First-principles data

orthorhombic AgInS2 was studied in DFT (r2SCAN), where its volume equals 24.6 Å³ per atom. Experiment gives it a volume of 24.22 Å³/atom (diffraction).

Within r²SCAN+rVV10, Hg4Ga2Te6IBr [P1] is found to have a volume of 33.6 Å³ per atom.